When GaNi₅P (P4/mmm, #123) (+0.8% (100) biaxial strain) is calculated with hybrid DFT (HSE06), the mean atomic volume is 11.3 Å³ per atom.
We ran rVV10 on C₃H₅AuClN (P2₁/m, #11) and found that its mean atomic volume is 12.1 Å³ per atom.
We ran DFT (r2SCAN) on Ba2Ag4CuGe3 (P-4m2) (+0.5% biaxial strain in the (001) plane) and found that its mean atomic volume is 22.8 Å³ per atom.
When NiPtSi₄Zr₂ (Pm, #6) (+1.5% (100) biaxial strain) is calculated with DFT-PBEsol, the mean atomic volume is 15.8 Å³ per atom.
We ran hybrid DFT (HSE06) on AsCsK₂O₄ (I-42m, #121) (+0.5% [110] uniaxial strain) and found that its mean atomic volume is 20.6 Å³ per atom.
When CoCu₂I₄ (Fmm2, #42) is calculated with MACE-MPA-0+D3(BJ) (machine-learned potential), the mean atomic volume is 28.7 Å³ per atom.
When Cu₂SiTe₃ (Cm, #8) (Imm2 ordering) is calculated with DFT-PBEsol, the mean atomic volume is 25.4 Å³ per atom.
When Mn₄NbZr (F-43m, #216) (magnetic configuration: parallel) is calculated with DFT (r2SCAN) (remark: doubtful), the mean atomic volume is 14.3 Å³ per atom.
We ran PET-OMat-S (machine-learned potential) on CoFePb (P6₃/mmc, #194) and found that its mean atomic volume is 15.5 Å³ per atom.
We ran LAK on PbCd3S4 (Pm) (+2.25% biaxial strain in the (001) plane) and found that its mean atomic volume is 29.2 Å³ per atom.
When ordered Fe₂Ga₀.₅Al₂.₅ (P4/mmm, #123) (NSP calculation) is calculated with DFT-PBEsol, the mean atomic volume is 12.2 Å³ per atom.
When CeSF (P63/mmc) is calculated with DFT-PBEsol, the mean atomic volume is 17.9 Å³ per atom. As measured, CeSF (P4/nmm) has a volume of 18.58 Å³/atom (diffraction).
We ran CHGNet 0.3.0 (machine-learned potential) on ordered MgSe₀.₁₂₅Te₀.₈₇₅ (Pmm2, #25) and found that its mean atomic volume is 33.5 Å³ per atom.
We ran DFT (r2SCAN) on Cu₅Sn (Cmmm, #65) (16 GPa) and found that its mean atomic volume is 12.0 Å³ per atom.
We ran MACE-MPA-0+D3(BJ) (machine-learned potential) on Sr2BiTaO6 (Amm2) (remark: doubtful: it relaxed to a cell whose proportions differ from the given one's by over 8%) and found that its mean atomic volume is 22.2 Å³ per atom.
When In4GeO3 (I4/mmm) is calculated with DFT (r2SCAN), the mean atomic volume is 16.6 Å³ per atom.
When USSe (Pnma) is calculated with DFT (r2SCAN), the mean atomic volume is 22.3 Å³ per atom.
We ran hybrid DFT (HSE06) on Au₂Nb₃ (I4/mmm, #139) and found that its mean atomic volume is 17.5 Å³ per atom. When it is measured, the volume is 17.34 Å³/atom (diffraction).
We ran hybrid DFT (HSE06) on FeBiO4 (I41/a) (at 3 GPa) (remark: doubtful: the run may have ended in a false, metastable or unconverged electronic or spin state) and found that its mean atomic volume is 11.8 Å³ per atom.
We ran rev-vdW-DF2 on Hf2ZrSe3Te3 (P3m1) and found that its mean atomic volume is 27.3 Å³ per atom.
We ran PET-OMat-S (machine-learned potential) on TaNbRu2Co2 (Imm2) and found that its mean atomic volume is 14.2 Å³ per atom.
When Ti2N2S (Cmc21) is calculated with SevenNet-l3i5 (machine-learned potential), the mean atomic volume is 18.3 Å³ per atom.
When Co₂Hf₄NiPt (Pmm2, #25) is calculated with PET-OMat-S (machine-learned potential), the mean atomic volume is 16.8 Å³ per atom.
We ran DFT (r2SCAN) on C₄MoV₅ (P4/m, #83) and found that its mean atomic volume is 9.6 Å³ per atom.